Simulation summary

With DD-r2SCANH, we obtain for KLi2F3 (Cmc21) a computed band gap of 13.18 eV.
Calculations on LiNi<sub>2</sub>FeO<sub>4</sub> (Pmm2, #25) with r2SCAN+U yield a computed band gap of 1.56 eV.
Calculations on ordered In<sub>0.5</sub>Ga<sub>0.5</sub>IrS<sub>3</sub> (Fdd2, #43) with hybrid DFT (HSE06) yield a computed band gap of 1.79 eV.
With r2SCAN+D4, we obtain for PI<sub>3</sub>Cl<sub>6</sub> (P1, #1) a computed band gap of 1.91 eV.
Calculations on Cr2RhS4 (Fd-3m) with DFT (r2SCAN) yield a computed band gap of 0.00 eV.
With DFT (r2SCAN), we obtain for Gd<sub>2</sub>Ni<sub>3</sub>B<sub>6</sub> (Cmmm, #65) a computed band gap of 0.00 eV.
Calculations on Sr<sub>3</sub>Co<sub>2</sub>W<sub>2</sub>O<sub>12</sub> (P-4m2, #115) with hybrid DFT (HSE06) yield a computed band gap of 3.41 eV.
With r2SCAN+U, we obtain for NaMnFeF<sub>7</sub> (C2/c, #15) a computed band gap of 1.97 eV.
With DFT (PBE), we obtain for K2Au2TeSe (P-62m) a computed band gap of 0.00 eV.
With GW (G0W0 from r2SCAN), we obtain for Th<sub>3</sub>Ni<sub>3</sub>Bi<sub>4</sub> (I-43d, #220) (start: r²SCAN) a computed band gap of 1.03 eV.
With r2SCAN0, we obtain for CsLiSO4 (F-43m) a computed band gap of 8.20 eV.
With DFT (r2SCAN), we obtain for K2CuO3 (Cmcm) a computed band gap of 0.59 eV.
With DFT (r2SCAN), we obtain for K5Na7O6 (P1) (no spin) a computed band gap of 2.22 eV.
With hybrid DFT (HSE06), we obtain for K<sub>2</sub>AgTaS<sub>4</sub> (Fddd, #70) a computed band gap of 3.41 eV.
With hybrid DFT (HSE06), we obtain for SrAl<sub>2</sub>Te<sub>4</sub> (I422, #97) a computed band gap of 2.21 eV.
Calculations on CsIBr (I4/mmm, #139) with r2SCANh yield a computed band gap of 3.02 eV.
With G0W0 with spin-orbit coupling, we obtain for ZrSe<sub>2</sub>I<sub>2</sub> (C2/m, #12) a computed band gap of 2.16 eV.
With r2SCAN+rVV10, we obtain for TiNiP (Pnma, #62) a computed band gap of 0.00 eV.
Calculations on cobaltous sulfide (P-3m1, #164) with r2SCAN+rVV10 yield a computed band gap of 0.00 eV.
With hybrid DFT (HSE06), we obtain for NbI<sub>3</sub>Br (P-1, #2) a computed band gap of 1.44 eV.
Calculations on bismuth(V) fluoride (I4/m, #87) with hybrid DFT (HSE06) yield a computed band gap of 4.11 eV.
Calculations on aluminum rubidium sulfate (P-3, #147) with hybrid DFT (HSE06) yield a computed band gap of 8.13 eV.
Calculations on MgBeB<sub>2</sub>C (Pnma, #62) with DFT (PBE) yield a computed band gap of 0.18 eV.
Calculations on tetragonal Cs1 I4 In1 (No. 88) with HSEsol yield a computed band gap of 3.26 eV.
With DFT (r2SCAN), we obtain for PdBeAs (P4/nmm, #129) a computed band gap of 0.00 eV.
With hybrid DFT (HSE06), we obtain for T′-praseodymium cuprate (I4/mmm, #139) (remark: 4f levels left out) a computed band gap of 2.25 eV.
Calculations on LaScS<sub>3</sub> (Pnma, #62) with r2SCANh yield a computed band gap of 1.05 eV.
Calculations on α-Al2O3 (R-3c) with hybrid DFT (HSE06) yield a computed band gap of 8.16 eV. Experimentally, it has a band gap of 8.7 eV (hR10, ceramic, >99% purity).
With hybrid DFT (HSE06), we obtain for RbLiHfF6 (F-43m) a computed band gap of 9.88 eV.
With hybrid DFT (HSE06), we obtain for alpha′-NaV<sub>2</sub>O<sub>5</sub> a computed band gap of 1.54 eV. In experiments on it, the optical gap is 0.9 eV (single crystal, 300 K, ellipsometry).
With DD-r2SCANH with spin-orbit coupling, we obtain for rhombohedral CsGeCl3 (R3m) a computed band gap of 3.22 eV.
Calculations on Li<sub>2</sub>Mg(CO<sub>3</sub>)<sub>2</sub> (R3, #146) with hybrid DFT (HSE06) yield a computed band gap of 5.82 eV.